Computed values

α-tin monoxide (space group P4/nmm), -1% uniaxial deformation along [110] by rVV10 -> calculated energy gap 0.31 eV [measured: unstrained SnO (P4/nmm): band gap 0.7 eV]
TiGaSi (space group Cmcm), under 3 GPa by HSE06 -> calculated energy gap 0.00 eV
beta-gallium oxide (space group C2/m), under biaxial strain of -1% in the (001) plane by HSE06 -> calculated energy gap 4.29 eV [measured: unstrained Ga2O3 (β, C2/m): band gap 4.6 eV]
Mg₄AsPN₆ (space group Cm) by HSE06 -> calculated energy gap 4.51 eV
ZrNb₃S₈ (space group P3̄m1) by HSE06+D3(BJ) -> calculated energy gap 0.00 eV
Hg₂Tl₄Cl₃F (space group C222) by evGW@r2SCAN -> calculated energy gap 3.96 eV
ZrTiGeS₆ (space group P3m1) by revM06 -> calculated energy gap 2.38 eV
zinc-blende ZnSe (space group F-43m), +2.25% shear strain between [110] and [001] by TASK -> calculated energy gap 2.80 eV [measured: unstrained ZnSe (F-43m): band gap 2.67 eV (300 K, direct)]
AlAsSiSe (space group P3m1) by DD-RSH-CAM -> calculated energy gap 1.90 eV
Ga4Al3P3Sb4 (space group R3m) by HISS -> calculated energy gap 0.50 eV
Sr₂Ti₂SnO₈ (space group C2/m) by Hartree-Fock -> calculated energy gap 13.60 eV
CaHgI₂ (space group R3̄m), +4.5% biaxial strain in (112̄0), no Poisson relaxation by r2SCAN0 -> calculated energy gap 5.26 eV
ZrNiSi (space group P6̄2m) by mBEEF -> calculated energy gap 0.00 eV
InGa₃N₄ (space group R3m) by HISS -> calculated energy gap 2.48 eV [measured: In0.25Ga0.75N (alloy, wurtzite, P63mc): band gap 2.71 eV (film, spectroscopic ellipsometry)]
Rb₄I₃BrF₄ (space group Amm2), +0.5% uniaxial deformation along [001] by HSE06 -> calculated energy gap 2.61 eV
Ca₂Rh₂Zn (space group Immm) by PBEsol+DMFT -> calculated energy gap 0.00 eV